## GaN (P4_2/mnm), pressurized to 12 GPa
r2SCAN meta-GGA results
remark: without LO-TO splitting
maximum zone-center phonon frequency (no LO-TO splitting): 806 cm⁻¹
expt.: GaN (F-43m) at ambient pressure: highest zone-centre phonon = 552 cm⁻¹

## CdTe
r2SCAN meta-GGA results
remark: without LO-TO splitting
maximum zone-center phonon frequency (no LO-TO splitting): 137 cm⁻¹
expt.: highest zone-centre phonon = 141 cm⁻¹ (Raman scattering)

## SnBi4S7 (P-3m1), -1.2% uniaxial deformation along [11-20]
rVV10 results
remark: without LO-TO splitting
maximum zone-center phonon frequency (no LO-TO splitting): 251 cm⁻¹

## HgCu4 (I4/m), +1% uniaxial deformation along [110]
PET-OMat-S (machine-learned potential) results
remark: without LO-TO splitting
maximum zone-center phonon frequency (no LO-TO splitting): 185 cm⁻¹

## LiI (P-3m1)
DFT-LDA results
remark: without LO-TO splitting
maximum zone-center phonon frequency (no LO-TO splitting): 307 cm⁻¹
expt.: LiI (Fm-3m): highest zone-centre phonon = 144 cm⁻¹ (film, far-infrared transmission)

## InAu5Al (P4/mmm)
GGA-PBEsol results
remark: without LO-TO splitting
maximum zone-center phonon frequency (no LO-TO splitting): 299 cm⁻¹

## NbPd2 (Immm), pressurized to 4 GPa
GGA-PBEsol results
remark: without LO-TO splitting
maximum zone-center phonon frequency (no LO-TO splitting): 207 cm⁻¹

## HgPbSe2 (Cm), pressurized to 4 GPa
GGA-PBEsol results
remark: without LO-TO splitting
maximum zone-center phonon frequency (no LO-TO splitting): 230 cm⁻¹

## Co2RhNi3Cd6 (Immm), at the lattice parameters of Co2RhNi3Zn6
SevenNet-l3i5 (machine-learned potential) results
remark: without LO-TO splitting
maximum zone-center phonon frequency (no LO-TO splitting): 301 cm⁻¹

## Ta4C (I4_1/amd)
GGA-PBEsol results
remark: without LO-TO splitting
maximum zone-center phonon frequency (no LO-TO splitting): 626 cm⁻¹

## L12 Pt3Sn (Pm-3m), +0.5% biaxial strain in the (111) plane
r2SCAN meta-GGA results
remark: without LO-TO splitting
maximum zone-center phonon frequency (no LO-TO splitting): 169 cm⁻¹

## In2PbCl6 (R3), at the lattice parameters of In2PbBr6
r2SCAN meta-GGA results
remark: without LO-TO splitting
maximum zone-center phonon frequency (no LO-TO splitting): 259 cm⁻¹

## Ac2SeSBr2 (P-4m2), under biaxial strain of +0.5% in the (001) plane
r2SCAN meta-GGA results
remark: without LO-TO splitting
maximum zone-center phonon frequency (no LO-TO splitting): 209 cm⁻¹

## HfZrN (Cmmm)
PET-OMAD-S (machine-learned potential) results
remark: without LO-TO splitting
maximum zone-center phonon frequency (no LO-TO splitting): 557 cm⁻¹

## Lu3As2Bi (P-3m1)
MACE-MPA-0 (machine-learned potential) results
remark: without LO-TO splitting
maximum zone-center phonon frequency (no LO-TO splitting): 189 cm⁻¹

## HgPb3S2Se2 (Pmm2)
PET-OMat-S (machine-learned potential) results
remark: without LO-TO splitting
maximum zone-center phonon frequency (no LO-TO splitting): 196 cm⁻¹

## CaAl2Te4 (I422)
PET-OMAD-S (machine-learned potential) results
remark: without LO-TO splitting
maximum zone-center phonon frequency (no LO-TO splitting): 337 cm⁻¹

## Al3P2As (P3m1)
GFN1-xTB (tight binding) results
remark: without LO-TO splitting
maximum zone-center phonon frequency (no LO-TO splitting): 414 cm⁻¹

## InSbSe3 (Cmc21)
PET-OMat-S+D3(BJ) (machine-learned potential) results
remark: without LO-TO splitting
maximum zone-center phonon frequency (no LO-TO splitting): 220 cm⁻¹

## Zn4Sn3GeN8 (P1), at 10 GPa
GGA-PBEsol results
remark: without LO-TO splitting
maximum zone-center phonon frequency (no LO-TO splitting): 736 cm⁻¹

## ZnSnAs2 (R3m)
r2SCAN meta-GGA results
remark: without LO-TO splitting
maximum zone-center phonon frequency (no LO-TO splitting): 243 cm⁻¹

## CaPd2Sn (P4/mmm)
PET-OMat-S (machine-learned potential) results
remark: without LO-TO splitting
maximum zone-center phonon frequency (no LO-TO splitting): 212 cm⁻¹

## MoWO5 (I4mm)
HSE06 hybrid DFT results
remark: without LO-TO splitting
maximum zone-center phonon frequency (no LO-TO splitting): 942 cm⁻¹

## B19 WIr (Pmma), under biaxial strain of -0.75% in the (100) plane
HSE06 hybrid DFT results
remark: without LO-TO splitting
maximum zone-center phonon frequency (no LO-TO splitting): 196 cm⁻¹